Simulation summary

Hf2BCl2 (P6_3/mmc) was studied in r2SCAN+rVV10, where its volume equals 19.1 Å³ per atom.
β-Eu2SiO4 was studied in r2SCAN, where its volume equals 13.8 Å³ per atom. As measured, Eu2SiO4 (Pnma) has a volume of 14.10 Å³/atom (diffraction).
Within r2SCAN, BaCeCl3F3 (P-6) is found to have a volume of 20.9 Å³ per atom.
Within r2SCAN+rVV10, IrY3I2Br (P2_1/m) is found to have a volume of 30.4 Å³ per atom.